{"compound": "CaFe6Bi2 intermetallic", "space_group": "P3m1, No. 156", "method": "PBE", "lattice constant a [Å]": 5.219, "unit-cell edge length c [Å]": 12.80}
{"compound": "lithium chromium tin oxide (Li4Cr5Sn3O16)", "space_group": "Cm, No. 8", "method": "PBE+U", "lattice constant a [Å]": 10.53, "unit cell dimension b [Å]": 6.091, "unit-cell edge length c [Å]": 9.629, "lattice parameter β (conventional cell) [°]": 90.20}
{"compound": "hafnium chromium nitride (Hf2CrN3)", "space_group": "P-3m1, No. 164", "system": "biaxial ε∥ = +1.5%, (0001) plane", "method": "PBE", "lattice constant a [Å]": 3.211, "crystallographic density Dx [g/cm3]": 11.43, "⟨dNN⟩ [Å]": 2.201, "maximum first-shell Hf–neighbour separation r_max [Å]": 2.282, "ε⊥ (normal to the (0001) plane) [%]": -1.336}
{"compound": "Sc3HfIr8 intermetallic", "space_group": "R3m, No. 160", "method": "r2SCAN", "lattice constant a [Å]": 5.202, "unit-cell edge length c [Å]": 25.48, "crystallographic density Dx [g/cm3]": 15.44, "⟨dNN⟩ [Å]": 2.740}
{"compound": "PtSSe", "space_group": "C2/m", "system": "-0.8% biaxial strain in the (001) plane", "method": "PBE+D3(BJ)", "lattice constant a [Å]": 11.30, "unit cell dimension b [Å]": 3.646, "unit-cell edge length c [Å]": 6.378, "crystallographic density Dx [g/cm3]": 9.301, "⟨dNN⟩ [Å]": 2.437, "minimum first-shell coordination distance d_min of Se [Å]": 2.499}
{"compound": "In2 P1 Sb1", "space_group": "P3m1, No. 156", "method": "PBEsol", "lattice constant a [Å]": 4.368, "unit-cell edge length c [Å]": 7.220, "crystallographic density Dx [g/cm3]": 5.322, "⟨dNN⟩ [Å]": 2.622, "minimum first-shell coordination distance d_min of In [Å]": 2.553, "maximum first-shell In–neighbour separation r_max [Å]": 2.824}
{"compound": "Ba5 In4 S7 Te4", "space_group": "Imm2, No. 44", "system": "biaxial ε∥ = -1%, (001) plane", "method": "PBEsol", "lattice constant a [Å]": 4.314, "unit cell dimension b [Å]": 38.32, "unit-cell edge length c [Å]": 7.356, "crystallographic density Dx [g/cm3]": 5.137, "⟨dNN⟩ [Å]": 2.692, "minimum first-shell coordination distance d_min of In [Å]": 2.431, "experimental value": "Ba5 In4 S7 Te4 (Imm2): a = 4.376, b = 39.11, c = 7.345 Å (293 K, diffraction, on the paper's own axes)"}
{"compound": "silver chromium manganese oxide (Ag4Cr3MnO8)", "space_group": "C2/m, No. 12", "method": "PBE+U", "lattice constant a [Å]": 12.90, "unit cell dimension b [Å]": 6.081, "unit-cell edge length c [Å]": 5.369, "lattice parameter β (conventional cell) [°]": 105.3}
{"compound": "zirconium titanium oxide (ZrTiO4)", "space_group": "P-4m2, No. 115", "method": "PBE", "lattice constant a [Å]": 3.516, "unit-cell edge length c [Å]": 5.273, "crystallographic density Dx [g/cm3]": 5.173, "⟨dNN⟩ [Å]": 1.992, "minimum first-shell coordination distance d_min of O [Å]": 1.963, "maximum first-shell O–neighbour separation r_max [Å]": 2.021, "experimental value": "ZrTiO4 (orthorhombic, Pbcn): density = 5.15 g/cm³ (theoretical density from unit cell)"}
{"compound": "yttrium nickel aluminum sulfide (Y3NiAlS7)", "space_group": "P6_3, No. 173", "system": "biaxial ε∥ = -1%, (0001) plane", "method": "PBE", "remark": "not the ground state", "lattice constant a [Å]": 9.475, "crystallographic density Dx [g/cm3]": 3.987, "⟨dNN⟩ [Å]": 2.425}
{"compound": "Y2ScInN4", "space_group": "R3m", "method": "PBE", "lattice constant a [Å]": 3.387, "unit-cell edge length c [Å]": 32.60, "crystallographic density Dx [g/cm3]": 6.054, "⟨dNN⟩ [Å]": 2.359, "minimum first-shell coordination distance d_min of In [Å]": 2.366, "maximum first-shell In–neighbour separation r_max [Å]": 2.397}
{"compound": "Co3 Ge1 Si2 Ti3", "space_group": "P-62m, No. 189", "method": "PBE", "lattice constant a [Å]": 6.045, "unit-cell edge length c [Å]": 3.774, "crystallographic density Dx [g/cm3]": 6.245, "⟨dNN⟩ [Å]": 2.418}
{"compound": "iridium cobalt silicide (IrCoSi2)", "space_group": "P4/mmm, No. 123", "method": "PBE", "lattice constant a [Å]": 2.898, "unit-cell edge length c [Å]": 5.747, "crystallographic density Dx [g/cm3]": 10.57, "⟨dNN⟩ [Å]": 2.461}
{"compound": "antiperovskite Fe3AlC", "method": "PBEsol", "lattice constant a [Å]": 3.713, "crystallographic density Dx [g/cm3]": 6.702, "⟨dNN⟩ [Å]": 2.010, "minimum first-shell coordination distance d_min of Fe [Å]": 1.856, "maximum first-shell Fe–neighbour separation r_max [Å]": 1.856, "experimental value": "a = 3.758 Å (CaTiO3 type)"}
{"compound": "Ag1 Bi2 Br1 S3", "space_group": "P2_1/m, No. 11", "system": "+2.4% strain applied along the [100] axis", "method": "PBEsol", "lattice constant a [Å]": 7.891, "unit cell dimension b [Å]": 3.962, "unit-cell edge length c [Å]": 10.75, "crystallographic density Dx [g/cm3]": 7.095, "⟨dNN⟩ [Å]": 2.701, "minimum first-shell coordination distance d_min of Bi [Å]": 2.594}
{"compound": "molybdenum nickel carbide (Mo6Ni11C5)", "space_group": "C2/m, No. 12", "method": "PBE", "lattice constant a [Å]": 10.97, "unit cell dimension b [Å]": 7.656, "unit-cell edge length c [Å]": 6.536, "lattice parameter β (conventional cell) [°]": 120.8}
{"compound": "C1 N2 Nb1 W2", "space_group": "Cm, No. 8", "method": "PBEsol", "lattice constant a [Å]": 7.566, "unit cell dimension b [Å]": 2.897, "unit-cell edge length c [Å]": 5.777, "crystallographic density Dx [g/cm3]": 13.43, "⟨dNN⟩ [Å]": 2.168, "lattice parameter β (conventional cell) [°]": 102.2}
{"compound": "scandium aluminum oxide (ScAlO3)", "space_group": "R32, No. 155", "system": "R32 ordering, 75% unlike pairs", "method": "PBEsol", "lattice constant a [Å]": 5.064, "unit-cell edge length c [Å]": 13.57, "crystallographic density Dx [g/cm3]": 3.965, "⟨dNN⟩ [Å]": 1.956, "experimental value": "ScAlO3 (perovskite, Pnma): density = 4.28 g/cm³"}
{"compound": "TeSe", "space_group": "P4/mmm", "method": "PBEsol", "lattice constant a [Å]": 4.092, "unit-cell edge length c [Å]": 3.170, "crystallographic density Dx [g/cm3]": 6.463, "⟨dNN⟩ [Å]": 2.893}
{"compound": "fcc Ni", "system": "without spin polarization", "method": "PBEsol", "lattice constant a [Å]": 3.460, "crystallographic density Dx [g/cm3]": 9.413, "⟨dNN⟩ [Å]": 2.446, "experimental value": "Ni (cubic, Fm-3m): density = 8.9 g/cm³ (293 K); Ni (face-centered cubic, Fm-3m): a = 3.524 Å (300 K)"}
{"compound": "molybdenum vanadium oxide (MoV3O8)", "space_group": "Cm, No. 8", "method": "r2SCAN", "lattice constant a [Å]": 12.32, "unit cell dimension b [Å]": 3.698, "unit-cell edge length c [Å]": 6.417, "crystallographic density Dx [g/cm3]": 4.564, "⟨dNN⟩ [Å]": 1.809, "lattice parameter β (conventional cell) [°]": 110.4}
{"compound": "ScGe2SbS5", "space_group": "P3m1", "system": "-1% biaxial strain in the (0001) plane", "method": "rev-vdW-DF2", "lattice constant a [Å]": 3.770, "unit-cell edge length c [Å]": 15.41, "crystallographic density Dx [g/cm3]": 4.133, "⟨dNN⟩ [Å]": 2.618, "minimum first-shell coordination distance d_min of S [Å]": 2.503, "maximum first-shell S–neighbour separation r_max [Å]": 2.926}
{"compound": "titanium ruthenium oxide (TiRuO4)", "space_group": "P2_1/c, No. 14", "system": "biaxial ε∥ = +1%, (010) plane", "method": "PBE", "lattice constant a [Å]": 4.950, "unit cell dimension b [Å]": 4.835, "unit-cell edge length c [Å]": 4.971, "crystallographic density Dx [g/cm3]": 5.945, "⟨dNN⟩ [Å]": 1.987, "minimum first-shell coordination distance d_min of O [Å]": 1.987}
{"compound": "cobalt gallium oxide (CoGa3O6)", "space_group": "R3, No. 146", "method": "PBE+U", "lattice constant a [Å]": 5.007, "unit-cell edge length c [Å]": 13.48}
{"compound": "platinum nickel silicide (PtNiSi2)", "space_group": "Pmn2_1, No. 31", "system": "biaxial ε∥ = +0.8%, (100) plane", "method": "PBE", "lattice constant a [Å]": 3.482, "unit cell dimension b [Å]": 5.448, "unit-cell edge length c [Å]": 5.891, "crystallographic density Dx [g/cm3]": 9.212, "⟨dNN⟩ [Å]": 2.371, "minimum first-shell coordination distance d_min of Pt [Å]": 2.368}
{"compound": "PdNi3Ag2Sn2 intermetallic", "space_group": "Pm, No. 6", "method": "PBE", "lattice constant a [Å]": 4.687, "unit cell dimension b [Å]": 4.478, "unit-cell edge length c [Å]": 5.947, "crystallographic density Dx [g/cm3]": 9.789, "⟨dNN⟩ [Å]": 2.680, "lattice parameter β (conventional cell) [°]": 90.39}
{"compound": "Ge1 N2 Zn1", "space_group": "P-6m2, No. 187", "system": "at a pressure of 1.5 GPa", "method": "PBE+D3(BJ)", "lattice constant a [Å]": 3.245, "unit-cell edge length c [Å]": 5.554, "crystallographic density Dx [g/cm3]": 5.444, "⟨dNN⟩ [Å]": 1.873, "minimum first-shell coordination distance d_min of N [Å]": 1.873, "maximum first-shell N–neighbour separation r_max [Å]": 1.873}
{"compound": "barium hafnium titanium oxide (Ba3HfTi2O9)", "space_group": "Pmm2, No. 25", "system": "biaxial ε∥ = -2.4%, (100) plane", "method": "PBE", "lattice constant a [Å]": 4.148, "unit cell dimension b [Å]": 11.84, "unit-cell edge length c [Å]": 4.082, "crystallographic density Dx [g/cm3]": 6.876, "⟨dNN⟩ [Å]": 2.118, "minimum first-shell coordination distance d_min of Ba [Å]": 2.768}
{"compound": "ZrSi3C4", "space_group": "Pm", "system": "at 3 GPa", "method": "PBEsol", "lattice constant a [Å]": 5.494, "unit cell dimension b [Å]": 2.762, "unit-cell edge length c [Å]": 7.044, "crystallographic density Dx [g/cm3]": 3.738, "⟨dNN⟩ [Å]": 1.786, "average of the 4 shortest interatomic distances from the Zr site [Å]": 2.298}
{"compound": "Bi4 S3 Te3", "system": "2D form", "method": "PBEsol", "lattice constant a [Å]": 4.153, "unit cell dimension b [Å]": 7.119, "⟨dNN⟩ [Å]": 2.840, "vertical height h between the lowest and highest atoms [Å]": 7.786, "minimum first-shell coordination distance d_min of S [Å]": 2.692, "maximum first-shell S–neighbour separation r_max [Å]": 3.176}
{"compound": "tungsten molybdenum oxide (WMoO6)", "space_group": "P4mm, No. 99", "system": "biaxial ε∥ = -2.4%, (001) plane", "method": "PBEsol", "lattice constant a [Å]": 5.177, "crystallographic density Dx [g/cm3]": 5.705, "⟨dNN⟩ [Å]": 1.795, "maximum first-shell Mo–neighbour separation r_max [Å]": 1.862}
{"compound": "Ho8Nd4Co5Bi intermetallic", "space_group": "Immm, No. 71", "method": "PBE", "lattice constant a [Å]": 9.525, "unit cell dimension b [Å]": 9.526, "unit-cell edge length c [Å]": 10.02}